{"compound": "yttrium nickelate", "space_group": "R-3c", "method": "PBE", "remark": "doubtful: it includes the strain energy of another functional's geometry", "formation energy [eV atom⁻¹]": -2.12}
{"compound": "SrLa2Sn3O9", "space_group": "P-3m1", "system": "at 2.5 GPa", "method": "PBEsol", "lattice parameter along the a axis [Å]": 5.836, "unit-cell parameter c [Å]": 7.166, "mass density [g cm⁻³]": 6.799, "mean nearest-neighbour distance [Å]": 2.193, "min. O–1NN distance [Å]": 2.034, "longest O–neighbour distance in the first coordination sphere [Å]": 2.096}
{"compound": "InAlO3", "space_group": "R-3", "method": "PBEsol", "formation energy [eV atom⁻¹]": -2.36}
{"compound": "Cd2Mg3S3Se2", "space_group": "R3m", "method": "PBEsol", "theoretical Eg^dir [eV]": 1.759}
{"compound": "wurtzite aluminum nitride", "space_group": "P63mc", "method": "PET-OMAD-S+D3(BJ) (machine-learned potential)", "remark": "without LO-TO splitting", "top zone-centre optical mode [1/cm]": 727, "measured": "AlN (F-43m): highest zone-centre phonon 646 cm⁻¹ (film, infrared spectroscopic ellipsometry)"}
{"compound": "AlIn5PAs5", "space_group": "Pm", "method": "PBE0", "theoretical bandgap [eV]": 1.43}
{"compound": "Sc2InN3", "space_group": "Immm", "system": "-1.2% biaxial strain in the (001) plane", "method": "PBEsol", "elastic strain energy [meV atom⁻¹]": 4.815, "avg. in-plane stress (+ = tension) [GPa]": -5.359}
{"compound": "cubic FeZrF6", "method": "PET-OMat-S (machine-learned potential)", "cell volume per atom [Å^3/atom]": 17.4}
{"compound": "ScInN2", "space_group": "C2/m", "method": "PET-MAD-S 1.6 (machine-learned potential)", "cell volume per atom [Å^3/atom]": 11.9}
{"compound": "Zr2Al", "space_group": "I4/mcm", "system": "+1.6% biaxial strain in the (001) plane, other dimensions held", "method": "PBEsol", "mean nearest-neighbour distance [Å]": 2.846, "min. Zr–1NN distance [Å]": 2.939, "longest Zr–neighbour distance in the first coordination sphere [Å]": 3.707}
{"compound": "MgSnN2", "space_group": "P3m1", "method": "PBEsol", "remark": "without LO-TO splitting", "top zone-centre optical mode [1/cm]": 662}
{"compound": "CrFeCN", "space_group": "P3m1", "system": "-1.6% biaxial strain in the (0001) plane", "method": "MACE-MPA-0 (machine-learned potential)", "remark": "doubtful", "cell volume per atom [Å^3/atom]": 9.0}
{"compound": "Mg2HfZrO6", "space_group": "P4/mmm", "method": "PBE", "remark": "doubtful: it includes the strain energy of another functional's geometry", "formation energy [eV atom⁻¹]": -2.57}
{"compound": "CuMnO2", "space_group": "P-1", "system": "at 10 GPa", "method": "HSE06", "largest local magnetic moment (spin contribution) [μ_B]": 3.698, "measured": "CuMnO2 (triclinic low-temperature crednerite (C-1 setting), P-1) at ambient pressure: ordered moment 3.03 μB (for Mn, 4 K, neutron powder diffraction)"}
{"compound": "PdTeSe", "space_group": "P21/c", "system": "+1.6% uniaxial strain along [001], other dimensions held", "method": "LDA", "density of electronic states g(E) within roughly 0.4 eV on either side of the Fermi level [states/eV per atom]": 0.570}
{"compound": "HfWO5", "space_group": "I4mm", "method": "PBE", "formation energy [eV atom⁻¹]": -2.63}